Formula; Space group; System; Functional; Remark; Result; expt.
c-elemental silicon; -; -; GFN1-xTB (tight binding); -; V/N 22 Å^3/atom; volume = 20.02 Å³/atom (diffraction)
cubic In₂AuBi; F4̄3m, cubic; -; PET-MAD-S 1.6 (machine-learned potential); -; V/N 25 Å^3/atom; -
orthorhombic NaLaZr₂O₆; Imm2, orthorhombic; (001) biaxial strain, ε_∥ = +3.6%, ε_⊥ = 0; GGA-PBE; -; calculated lowest direct band-gap energy E_dir 3.659 eV; -
trigonal Ge₂PbC₃; P3m1, trigonal; -; rev-vdW-DF2; -; V/N 14 Å^3/atom; -
rhombohedral GaAl₃As₃P; R3m, rhombohedral; -; r²SCAN; -; K_0 79 GPa; -
tetragonal ordered Mg₀.₂₅Zn₀.₇₅O; P4̄m2, tetragonal; +3% [110] uniaxial strain; GGA-PBEsol; -; "strain energy per atom 2.041 meV per atom; tension-positive uniaxial stress 1.983 GPa"; -
hexagonal ThHg₂; P6₃/mmc, hexagonal; under biaxial strain of -1.2% in the (101̄0) plane; r²SCAN; -; wavenumber of the lowest-lying optical phonon at the Brillouin zone centre (negative if imaginary) 58.39 cm-1; -
TaSbO5; Cmcm; -; PET-OMat-S (machine-learned potential); -; K_0 102 GPa; -
K2CaC2O6; R-3m; +1.5% uniaxial strain along [1-100]; GGA-PBEsol; without LO-TO splitting; highest optical phonon frequency at Γ 1416 cm-1; unstrained K2CaC2O6 (R-3m): highest zone-centre phonon = 1401 cm⁻¹ (Raman spectroscopy)
cubic SrTl; Pm3̄m, cubic; under biaxial strain of -1.2% in the (001) plane; MACE-MPA-0 (machine-learned potential); -; "strain energy per atom 1.549 meV per atom; average of the two in-plane principal stresses (tension taken as positive) -0.594 GPa"; -
SnSeTe; -; 2D sheet; GGA-PBEsol; doubtful; work function 5.3 eV; -
orthorhombic AlMo; Cmmm, orthorhombic; at the lattice parameters of TiMo; GGA-PBEsol; without LO-TO splitting; highest optical phonon frequency at Γ 382 cm-1; -